Calculated properties

Formula  Symmetry  System  Functional  Remark  Result  experimental value
AgPd3Se6  R3  Te_Se center (site 1 of 2), 1 of 24 replaced  r2SCAN  -  length of lattice vector a 6.579 Å; unit-cell parameter c 16.97 Å; mean dopant–neighbour distance over the 4 closest atoms 2.694 Å; ΔV_atom/V_atom 0.879 %  -
Ni3Si4Ti2  P-3m1  Ta_Ti center, 1 of 8 replaced  r2SCAN  -  length of lattice vector a 3.803 Å; unit-cell parameter c 10.11 Å; mean dopant–neighbour distance over the 3 closest atoms 2.422 Å; ΔV_atom/V_atom 0.186 %  -
ordered InP0.25As0.75  Pm  -  r2SCAN  -  length of lattice vector a 7.021 Å; b-axis length 4.276 Å; unit-cell parameter c 7.401 Å  -
bridgmanite (MgO3Si)  -  Fe_Mg center, 1 of 8 replaced  HSE06  -  length of lattice vector a 4.931 Å; b-axis length 6.890 Å; unit-cell parameter c 4.780 Å; mean dopant–neighbour distance over the 8 closest atoms 2.220 Å; ΔV_atom/V_atom 0.460 %  -
GeS2  Fdd2  -  r2SCAN  doubtful: the cells may differ in a second way, such as a distortion that only some of them made, so their differences needn't come from the stated change  length of lattice vector a 11.19 Å; unit-cell parameter c 7.922 Å  a = 11.66, b = 22.34, c = 6.86 Å (diffraction, on the paper's own axes)
Co7Rh3  P-6m2  Ni_Rh center (site 1 of 2), x_Ni = 11.1%  PBEsol  -  length of lattice vector a 2.556 Å; unit-cell parameter c 20.28 Å; mean dopant–neighbour distance over the 12 closest atoms 2.543 Å; ΔV_atom/V_atom -1.182 %  -
AlTi2W  Fm-3m  Zr_Ti center, 1 of 16 replaced  r2SCAN  -  length of lattice vector a 6.365 Å; mean dopant–neighbour distance over the 8 closest atoms 2.817 Å; ΔV_atom/V_atom 1.305 %  -
Bi2Pb2S5  P-3m1  -  r²SCAN+rVV10  -  length of lattice vector a 4.091 Å; unit-cell parameter c 16.25 Å; density 6.997 g cm⁻³; average nearest-neighbor distance 2.853 Å; average interlayer distance d 16.25 Å  Bi2Pb2S5 (cosalite, Pnma): density 6.76 g/cm³
ordered In0.25Al0.75P0.75As0.25  C2  -  r2SCAN  -  length of lattice vector a 7.981 Å; b-axis length 11.26 Å; unit-cell parameter c 3.974 Å  -
GaPtU  P-62m  Si_Ga center, x_Si = 11.1%  PBEsol  -  length of lattice vector a 6.893 Å; unit-cell parameter c 4.081 Å; mean dopant–neighbour distance over the 12 closest atoms 2.949 Å; ΔV_atom/V_atom -0.262 %  -
CaGe2O5  P-1  Cu_Ge center (site 3 of 3), 1 of 8 replaced  r2SCAN  -  length of lattice vector a 5.407 Å; b-axis length 5.559 Å; unit-cell parameter c 6.896 Å; mean dopant–neighbour distance over the 4 closest atoms 1.825 Å; ΔV_atom/V_atom 0.184 %  -
Ti5VC3N3  Pm  -  r2SCAN  -  length of lattice vector a 4.251 Å; b-axis length 4.240 Å; unit-cell parameter c 6.746 Å  -
INaO6Pd  P312  S_O center, x_S = 16.7%  HSE06  -  length of lattice vector a 5.234 Å; unit-cell parameter c 5.573 Å; mean dopant–neighbour distance over the 2 closest atoms 2.303 Å; ΔV_atom/V_atom 12.18 %  -
AlMn2  Fmmm  -  r2SCAN  -  length of lattice vector a 3.924 Å; b-axis length 3.925 Å; unit-cell parameter c 8.798 Å; density 6.709 g cm⁻³; average nearest-neighbor distance 2.396 Å; mean bond length at the Mn site for 8-fold coordination 2.424 Å  -
Au2CaGe2  I4/mmm  -  r2SCAN  -  length of lattice vector a 4.447 Å; unit-cell parameter c 10.34 Å  a = 4.43, c = 10.23 Å (ThCr2Si2 type, X-ray diffraction)
Al3In3P5Sb  Pm  -  r2SCAN  -  length of lattice vector a 5.761 Å; b-axis length 4.079 Å; unit-cell parameter c 12.35 Å  -
χ-Co3W  -  Ga_Co center, x_Ga = 8.33%  PBEsol  -  length of lattice vector a 5.089 Å; unit-cell parameter c 4.077 Å; mean dopant–neighbour distance over the 12 closest atoms 2.543 Å; ΔV_atom/V_atom 2.092 %  -
FeCo3B4  Pm  Mn substituting for Co (site 1 of 3), 1 in 12  r2SCAN  -  length of lattice vector a 3.932 Å; b-axis length 3.002 Å; unit-cell parameter c 5.245 Å; mean dopant–neighbour distance over the 7 closest atoms 2.156 Å; ΔV_atom/V_atom 0.805 %  -
ScTeS  Cmcm  Br substituting for Te, 1 in 12  r2SCAN  -  length of lattice vector a 3.965 Å; b-axis length 14.77 Å; unit-cell parameter c 5.253 Å; mean dopant–neighbour distance over the 4 closest atoms 2.956 Å; ΔV_atom/V_atom 0.741 %  -
AlGa2Sb3  Cmc2_1  -  HSE06  -  length of lattice vector a 13.01 Å; b-axis length 7.508 Å; unit-cell parameter c 7.141 Å; density 5.064 g cm⁻³; average nearest-neighbor distance 2.657 Å; min. internuclear distance 2.655 Å  -
Pd7Ti  C2/m  Cd_Pd center (next to 12 Pd), 1 of 28 replaced  r2SCAN  -  length of lattice vector a 5.549 Å; b-axis length 5.549 Å; unit-cell parameter c 8.262 Å; mean dopant–neighbour distance over the 12 closest atoms 2.819 Å; ΔV_atom/V_atom 0.827 %  -
XA-type CoGaMn2  -  Zn_Mn center (next to 4 Co and 4 Mn), 1 of 16 replaced  PBEsol  doubtful  length of lattice vector a 5.680 Å; mean dopant–neighbour distance over the 8 closest atoms 2.475 Å; ΔV_atom/V_atom 0.853 %  -
plattnerite (O2Pb)  -  Sc_Pb center, 1 of 8 replaced  r2SCAN  -  length of lattice vector a 4.977 Å; unit-cell parameter c 3.393 Å; mean dopant–neighbour distance over the 6 closest atoms 2.122 Å; ΔV_atom/V_atom -1.250 %  -
BaMgNa2O8P2  P-3  -  r2SCAN  -  length of lattice vector a 5.300 Å; unit-cell parameter c 6.966 Å  a = 5.304, c = 6.992 Å (diffraction)
Ti2CSi  P63/mmc  Ga substituting for Si, 1 in 8  r2SCAN  -  length of lattice vector a 3.051 Å; unit-cell parameter c 12.86 Å; mean dopant–neighbour distance over the 6 closest atoms 2.730 Å; ΔV_atom/V_atom 0.688 %  -
AuFePt2  -  (11-20) film, around 8 Å in thickness  PBEsol  -  length of lattice vector a 4.769 Å; b-axis length 9.163 Å; average nearest-neighbor distance 2.577 Å; thickness t measured between outermost atomic centres 7.066 Å  -
c-N4Zr3  I-43d  Ca_Zr center, 1 of 12 replaced  r2SCAN  -  length of lattice vector a 6.791 Å; mean dopant–neighbour distance over the 8 closest atoms 2.450 Å; ΔV_atom/V_atom 0.635 %  -
Fe6MnNiPt2  P4mm  Cr_Fe center (next to 8 Fe and 4 Ni), x_Cr = 8.33%  PBEsol  doubtful  length of lattice vector a 2.581 Å; unit-cell parameter c 17.64 Å; mean dopant–neighbour distance over the 12 closest atoms 2.499 Å; ΔV_atom/V_atom -1.147 %  -
Pd11V  Cmmm  -  r2SCAN  -  length of lattice vector a 3.860 Å; b-axis length 11.69 Å; unit-cell parameter c 7.810 Å; density 11.51 g cm⁻³; average nearest-neighbor distance 2.697 Å; min. internuclear distance 2.662 Å  -
cubic perovskite FeO3Sr  -  In_Fe center, 1 of 7 replaced  r2SCAN  -  length of lattice vector a 3.870 Å; mean dopant–neighbour distance over the 6 closest atoms 2.086 Å; ΔV_atom/V_atom 3.392 %  -
H6Li2Pt  Fm-3m  -  r2SCAN  -  length of lattice vector a 6.691 Å  a = 6.768 Å (295 K, powder X-ray diffraction)
AsCs4I  R-3m  Ge_As center, 1 of 4 replaced  r2SCAN  -  length of lattice vector a 6.401 Å; mean dopant–neighbour distance over the 8 closest atoms 3.780 Å; ΔV_atom/V_atom 1.450 %  -